Calculated properties

Au1 Bi1 Ra2 (space group Fm$\bar{3}$m, No. 225) / r2SCAN+rVV10 / cell volume per atom 38.2 Å3/atom
Ga2 Zr1 (space group Cmmm, No. 65) / r2SCAN+rVV10 / cell volume per atom 17.5 Å3/atom [expt.: volume = 17.69 Å³/atom (diffraction)]
O1 Sn1 (space group P2$_1$/c, No. 14) / optB86b-vdW / cell volume per atom 19.6 Å3/atom [expt.: O1 Sn1 (P4/nmm): volume = 17.48 Å³/atom (diffraction)]
Tl5O2 (space group P-3m1) / vdW-DF3-opt2 / cell volume per atom 23.9 Å3/atom
K2CdGe2F12 (space group R3m) / r²SCAN / cell volume per atom 15.2 Å3/atom
Co1 H3 Ni1 Ta2 (space group Cm, No. 8) / r²SCAN / cell volume per atom 9.3 Å3/atom
Ga1 In1 Ta6 (space group Pm$\bar{3}$, No. 200) / r²SCAN / cell volume per atom 17.9 Å3/atom
Ca1 Cu1 Zn1 (space group Pnma, No. 62) / GGA-PBEsol / cell volume per atom 18.9 Å3/atom
Ba1 H1 I1 (space group P4/nmm, No. 129) / r²SCAN / cell volume per atom 29.3 Å3/atom [expt.: volume = 28.73 Å³/atom (diffraction)]
CaRe2O8 (space group P-3m1), no spin / r²SCAN / cell volume per atom 18.6 Å3/atom
TlPb6S7 (space group R-3) / r²SCAN / cell volume per atom 26.4 Å3/atom
LaTaON2 (space group Pm) / r²SCAN / cell volume per atom 13.5 Å3/atom
Li1 Mg2 Ni2 Sb2 (space group R3m, No. 160) / r²SCAN / cell volume per atom 18.3 Å3/atom
As2 Li2 Zr1 (space group P$\bar{3}$m1, No. 164) / HSE / cell volume per atom 18.5 Å3/atom
Bi2 I1 In1 Te4 (space group C2/m, No. 12) / r²SCAN / cell volume per atom 35.8 Å3/atom
Al1 Ga1 Sr1 (space group Pnma, No. 62) / r²SCAN / cell volume per atom 24.0 Å3/atom